Simulation summary

r²SCAN+rVV10 gives orthorhombic Ag₂BaS₄Sn [#23] a ΔHf of -0.9 eV per atom. r²SCAN predicts that orthorhombic O₅Pb₃Ti [#59] has a clamped-ion dielectric permittivity ε(∞) of 5.68, a frequency of the softest optical mode at the Brillouin-zone center of 27 cm-1 and a highest optical phonon frequency for q → 0 including the nonanalytic term of 848 cm-1. r²SCAN gives orthorhombic barium chromate [#62] a density of 4.55 g/cm^3, an energy above the convex hull of competing phases of -177 meV per atom and a cohesive energy of the solid of 5.40 eV per atom. When it is measured, the density is 4.49 g/cm³ (powder, pigment). r²SCAN, from the optical spectrum predicts that β-MoB2 [R-3m] has a plasma frequency of the conduction electrons of 6.28 eV. HSE gives trigonal F₆In₂Ti [#164] a calculated min. direct gap of 3.61 eV. r²SCAN predicts that a (100) slab of TlSe-type thallium indium disulfide [#140] has a surface energy of 0.2 J m⁻². Boltzmann equation in the hybrid HSE06, with Sr's mass set to 300 predicts that tetragonal O₉SrV₄ [#85] (temperature: 300, mass of: Sr, mass: 300.0) (remark: without scattering by spins) has a b-axis lattice thermal conductivity κ_lat at room temperature with mass substitution on one element (HSE06, phonon BTE) of 5.06 W/m·K and a HSE06 phonon thermal conductivity in the c direction at room temperature from the Boltzmann transport equation with the mass of one atomic species changed of 2.30 W/m·K. r²SCAN predicts that orthorhombic Al₃Cu₁₃ [#38] has a volume of 12 Å³ per atom. r²SCAN+rVV10 gives trigonal N₃ScY₂ [#164] a ΔHf of -2.1 eV per atom. r²SCAN+rVV10 predicts that orthorhombic Ga₄Sc₃ [#71] has a width of the spectral range with hyperbolic behavior of 0.00 eV, a CIELAB chroma C*ab of 3, a CIE 1976 lightness (L*) of 75, an a* of 2, a yellowness (b*) of 3 and a minimum ħω_p over polarizations of 2.03 eV. r²SCAN predicts that rhombohedral B₂LaPt₆ [#166] has a volume of 16 Å³ per atom. r²SCAN predicts that cubic Ba₂InO₆Sb [#225] has a max. principal κL (300 K, BTE, r2SCAN) of 5.17 W/m·K. r²SCAN predicts that a (001) slab of monoclinic ordered Ta₀.₅Nb₀.₅O₂ [#12] has an ionization potential of 5.5 eV. r²SCAN gives CuScSeS [P3m1] an ε∞ (r2SCAN) of 10.17. r²SCAN+rVV10 gives the (10-13) surface of BaTl2 [P63/mmc] a surface energy of 0.7 J m⁻². r²SCAN+rVV10 predicts that monoclinic AlCo₄Fe [#12] has a ΔHf of -0.2 eV per atom. HSE gives Sr3SiO [Pnma] a calculated band-gap energy of 0.8 eV. In experiments on Sr3SiO (Pnma), the optical gap is 0.84 eV (from a Tauc plot for a direct gap, at room temperature, by diffuse reflectance, on a pressed powder). r²SCAN, from the optical spectrum gives BaSn3 [P63/mmc] a plasma frequency of the conduction electrons of 5.23 eV. Boltzmann equation in r²SCAN+U, with Na's mass set to 108 gives Na2Mn3O7 [P-1] (temperature: 300, grain: 50, mass of: Na, mass: 108.0) a mean fractional linewidth ⟨Γ/ω⟩ at room temperature from the phonon BTE (r2SCAN+U, one element assigned a different mass) of 1.32 %, a coherence fraction κC/κL at room temperature (r2SCAN+U, BTE, one element's mass changed) of 10.10 %, a proportion of heat-carrying phonon scattering caused by 4-phonon interactions at room temperature (Peierls-Boltzmann equation, r2SCAN with a Hubbard U correction, one element assigned a different mass) of 8.2 % and a κ-weighted median phonon MFP at room temperature with mass substitution on one element (Boltzmann transport, r2SCAN with Hubbard U) of 8.2 nm. r²SCAN+rVV10 predicts that orthorhombic AgInMg₂Se₄ [#31] has a volume of 27 Å³ per atom. r²SCAN gives orthorhombic GeRhSc [#62] a volume of 17 Å³ per atom. r²SCAN gives orthorhombic CoO₆Y₃ [#36] (remark: without LO-TO splitting) a highest-frequency Γ mode without LO–TO splitting of 649 cm-1. r²SCAN predicts that LiRhGeO4 [Imma] has a κ_lat along the a axis at room temperature from the phonon Boltzmann equation in r2SCAN of 29.29 W/m·K, a BTE-calculated b-direction phonon thermal conductivity κph at room temperature in r2SCAN of 28.08 W/m·K, a c-axis phonon thermal conductivity κph at room temperature (Boltzmann transport equation, r²SCAN meta-GGA) of 29.63 W/m·K, a phonon mean-free-path at a normalised accumulated thermal conductivity of 0.5 at room temperature (Peierls–Boltzmann equation, r²SCAN) of 139.7 nm, a κL (avg., isotopically pure, 300 K, r2SCAN-BTE) of 29.58 W/m·K and a r2SCAN BTE 4ph share of heat-carrying phonon scattering at room temperature of 2.9 %. r²SCAN gives tetragonal Al₄Co₅Si [#123] a mean imaginary relative permittivity ε″ due to interband transitions in the 800–2500 nm range of 20.7, a volume-normalized absorption cross-section of a small spherical particle in water, averaged over λ = 700–1350 nm of 8.7 μm² per μm³ and a volume-normalized absorption cross-section of a small spherical particle in water, averaged over λ = 400–700 nm of 18.1 μm² per μm³. PBE0 predicts that orthorhombic calcium orthostannate [#55] has a low-frequency dielectric constant of 12. isotropic Eliashberg theory in r²SCAN predicts that ScNiH4 [Cmc21] has a Tc from the isotropic Eliashberg equations using r2SCAN with any SOC correction applied of 0.2 K. r²SCAN predicts that monoclinic Ba₂N₃U [#15] (remark: the magnetic order is undecided) has a maximum local magnetic moment of 0.94 μB, a net magnetization of 0.00 T, a spin polarization ratio at the Fermi energy (absolute value) of 0.00 % and an energy by which FM order is favored over the best competing order of 0.0 meV per magnetic atom. r²SCAN+D4 gives rhombohedral Cu₂SeY₂ [#166] a ΔHf of -0.9 eV per atom. DD-r²SCANH with spin-orbit coupling predicts that orthorhombic ordered Mg₀.₈Hg₀.₂S [#36] has a calculated band-gap energy of 4.2 eV. r²SCAN+rVV10 gives monoclinic AgInTe₃Zn [#9] a ΔHf of -0.4 eV per atom. r²SCAN predicts that monoclinic N₃Sc₃Zr [#12] has a density of 4.74 g/cm^3, a cohesive energy of the solid of 6.43 eV per atom and a density of states at the Fermi energy of 0.312 per eV per atom. r²SCAN gives L12 Mn₃Sb [#221] a magnetic moment of 0.8 μ_B/atom.